Calculated properties

EAM (force field) run on intermetallic TiWPt2Al4 [Pmm2, No. 25], biaxial ε∥ = -2%, (001) plane (remark: doubtful: it relaxed to a cell whose proportions differ from the given one's by over 8%) finished: volume = 16.2 Å³/atom
MACE-MPA-0 (machine-learned potential) run on intermetallic Au4Ga3Bi3 [P3m1, No. 156], biaxial ε∥ = -0.5%, (0001) plane finished: volume = 24.1 Å³/atom
PET-OMat-S (machine-learned potential) run on intermetallic Pt2Ni3Pb4 [P3m1, No. 156], 3 GPa finished: volume = 19.0 Å³/atom
OFR2 run on intermetallic TaCo2 [Fd-3m, No. 227], antiferromagnetic order between adjacent (001) planes finished: volume = 12.2 Å³/atom [experimental value: TaCo2 (Fd-3m): volume = 12.59 Å³/atom (diffraction)]